{"formula": "MnHfO3", "sg": "R3c", "xc": "MACE-MPA-0 (machine-learned potential)", "cell volume per atom [Å³/atom]": 12.7}
{"formula": "CrMoSe6", "sg": "Fm-3m, No. 225", "xc": "PET-OMat-S (machine-learned potential)", "cell volume per atom [Å³/atom]": 28.8}
{"formula": "NiPd2PtSi4", "sg": "Pm, No. 6", "xc": "GGA-PBE", "cell volume per atom [Å³/atom]": 14.4}
{"formula": "CaB6", "sg": "Pm-3m", "case": "+0.8% biaxial strain in the (110) plane", "xc": "GGA-PBE", "cell volume per atom [Å³/atom]": 10.3, "measured": "unstrained CaB6 (Pm-3m): volume = 10.17 Å³/atom (diffraction)"}